Simulation summary

Within r2SCAN+D3(BJ), triclinic C22H18O2 [P-1] (at 2 GPa) is found to have a volume per atom of 8 Å3/atom. Experiment gives C22H18O2 (P-1) at ambient pressure a volume of 9.35 Å³/atom (100 K, diffraction).
Within AM05, bct Sn [I4/mmm] is found to have a volume per atom of 26 Å3/atom. Experiment gives it a volume of 29.51 Å³/atom (diffraction).
trigonal In4Ga2N5As [P3m1] was studied in rev-vdW-DF2, where its volume per atom equals 16 Å3/atom.
Within DFT-PBEsol, rhombohedral Zr2Mn3Ga [R-3m] (at 5 GPa) is found to have a volume per atom of 14 Å3/atom.